formula & space group & case & functional & remark & result & expt. \\
\hline
HfNiGe & F-43m & - & PET-OMat-S (machine-learned potential) & - & longitudinal acoustic velocity (polycrystalline average) 4.970 km s⁻¹; transverse sound velocity v$_{t}$ of the polycrystalline aggregate 2.862 km s⁻¹; Θ$_{D}$ (elastic) 370.6 K & - \\
NaCl-type strontium sulfide & - & +2.4% (001) biaxial strain & DFT (PBEsol) & doubtful & average electron effective mass 0.42 m0 & - \\
AgCuAl & F-43m & - & DFT (PBEsol) & - & ΔH$_{f}$ 0.10 eV atom⁻¹ & - \\
molybdenum & - & external pressure of 10 GPa & DFT-LDA & - & mean atomic volume 14.7 A^3/atom & Mo (Im-3m) at ambient pressure: volume = 15.59 Å³/atom (diffraction) \\
ordered ZnSe$_{0.5}$Te$_{0.5}$ & P-4m2 & - & r2SCAN+D4 & - & mean atomic volume 25.3 A^3/atom & - \\
NbFeAs & F-43m & - & DFT (PBEsol) & without LO-TO splitting & highest optical phonon frequency at Γ 290 1/cm & - \\
AlB2-type tantalum diboride & - & - & PET-OMAD-S (machine-learned potential) & without LO-TO splitting & highest optical phonon frequency at Γ 777 1/cm & - \\
WC-type MoN & P-6m2 & - & DFT (PBE) & - & electronic density of states near the Fermi level (within about 0.2 eV) 0.560 states/eV per atom; mean magnitude of the group velocity on the Fermi surface 6.095 10⁵ m/s & - \\
zinc germanium nitride & R-3m & -2.4% (0001) biaxial strain & DFT (PBEsol) & - & mean atomic volume 9.2 A^3/atom & unstrained ZnGeN2 (Pna21): volume = 11.40 Å³/atom (diffraction) \\
PtS & P42/mmc & at 3 GPa & GW (G₀W₀@PBE) & - & calculated E$_{g}$ (direct) 1.231 eV & PtS (tetragonal, B17, P42/mmc) at ambient pressure: optical gap = 0.8 eV (polycrystal) \\
MoVC & P3m1 & - & DFT (PBE) & - & electronic density of states near the Fermi level (within about 0.2 eV) 0.481 states/eV per atom; mean magnitude of the group velocity on the Fermi surface 4.629 10⁵ m/s & - \\
NaCl-type silver chloride & - & - & DFT (PBEsol) & - & lattice constant a 5.445 angstrom; ρ 5.898 g/cm^3; average nearest-neighbor distance 2.722 angstrom; mean bond length at the Cl site for 6-fold coordination 2.722 angstrom & a = 5.55 Å (cubic), density = 5.569 g/cm³ (295 K) \\
cubic KTO & - & +2.4% (001) biaxial strain, out-of-plane dimension fixed & PET-OMat-S (machine-learned potential) & - & strain energy 20.84 meV/atom; average in-plane normal stress (+ tensile, − compressive) 9.985 GPa & - \\
TlBiTe2 & R-3m & - & PET-OMAD-S (machine-learned potential) & - & bulk modulus B 32 GPa & - \\
TaV$_{2}$B$_{6}$ & R-3m & - & PET-OMAD-S (machine-learned potential) & - & mean atomic volume 8.2 A^3/atom & - \\
RbYS$_{2}$ & R-3m & -3% (0001) biaxial strain & PET-OMat-S (machine-learned potential) & - & strain energy 15.17 meV/atom; average in-plane normal stress (+ tensile, − compressive) -3.050 GPa & - \\